DFT results

Formula	Space group	System	Method	Remark	Result	experiment
In5Hf4Zn	P4/mmm, #123	-	LDA	doubtful: it includes the strain energy of another functional's geometry	ΔE_f -0.12 eV per atom	-
Al4NiPtCu2	Fmm2, #42	-	optPBE-vdW	doubtful: it includes the strain energy of another functional's geometry	ΔE_f -0.51 eV per atom	-
In3AlNAs3	P3m1	-1.2% biaxial strain in the (0001) plane	r2SCANh	-	calculated band-gap energy 0.23 eV	-
IrKS2	P-3m1, #164	-	PBEsol	-	Hill shear modulus 41.55 GPa; isotropic Young's modulus in the Voigt–Reuss–Hill (VRH) scheme 105.8 GPa; single-crystal elastic constant C11 165.6 GPa; single-crystal elastic constant C12 58.87 GPa; single-crystal elastic constant C13 39.03 GPa	-
ordered Y3Sc0.5In0.5N4	C2/m, #12	-	optB88-vdW	-	directional harmonic mean hole mass ⟨1/m_h*⟩⁻¹ 0.515 m₀	-
Sb2Te2Se	Immm, #71	-	mBJ	-	calculated band-gap energy 0.00 eV	Sb2Te2Se (alloy, R-3m): band gap = 0.42 eV (98 K, FTIR)
B8N2AsP3Sb2	C2, #5	-	LMBJ	doubtful	directional harmonic mean hole mass ⟨1/m_h*⟩⁻¹ 0.504 m₀	-
Ni6PdCo	P-6m2, #187	-	PBEsol	-	total magnetic moment per atom 0.75 μB/atom	-
Co3NbSi5	I-4m2, #119	-	PBEsol	without LO-TO splitting	top zone-centre optical mode 392 1/cm	-
SnLaO2Br	I4mm, #107	-	HSE06	-	calculated min. direct gap 3.595 eV	-
C6H20Cl2N2O10	C2/c	at 3 GPa	rVV10	doubtful	directional harmonic mean hole mass ⟨1/m_h*⟩⁻¹ 7.787 m₀	-
Mg2Sc2Li	I4/mmm	+2% biaxial strain in the (100) plane	r2SCAN	-	c lattice constant 18.98 Å; density 2.123 g/cm³; mean distance to the closest neighbouring atom 3.031 Å; min. Sc–1NN distance 2.992 Å; first-shell Sc bond distance (max.) 3.529 Å; (100) out-of-plane strain -1.796 %	-